Calculated properties

Compound, Space group, Case, Theory, Result, observed
tetragonal SnS3, No. 129, -, DFT-r2SCAN, D(E) averaged from about 0.2 eV below to about 0.2 eV above EF 0.271 states/eV per atom; Voigt–Reuss–Hill shear modulus 17.26 GPa; VRH-averaged elastic modulus E 45.58 GPa; second-order elastic constant C11 151.8 GPa; second-order elastic constant C12 74.55 GPa; second-order elastic constant C13 9.41 GPa, -
tetragonal Sc5Co4Si, No. 123, -, mBEEF, D(E) averaged from about 0.2 eV below to about 0.2 eV above EF 0.324 states/eV per atom; maximum local spin moment 1.221 μ_B, -
tetragonal Au4CuSn4, No. 121, -, DFT-r2SCAN, D(E) averaged from about 0.2 eV below to about 0.2 eV above EF 0.429 states/eV per atom, -
L10 CoPt, -, "+4.5% (001) biaxial strain, out-of-plane dimension fixed", PBEsol+SOC, D(E) averaged from about 0.2 eV below to about 0.2 eV above EF 1.380 states/eV per atom; maximum local spin moment 1.945 μ_B; max. abs. orbital moment on a single atom 0.109 μ_B, "CoPt (P4/mmm): ordered moment 1.7 μB (for Co, on a powder)"